{"compound": "Ti3Sb", "space_group": "Pm-3n, #223", "method": "DFT (PBEsol)", "atomic volume [Å^3/atom]": 17.0, "experiment": "volume = 17.76 Å³/atom (diffraction)"}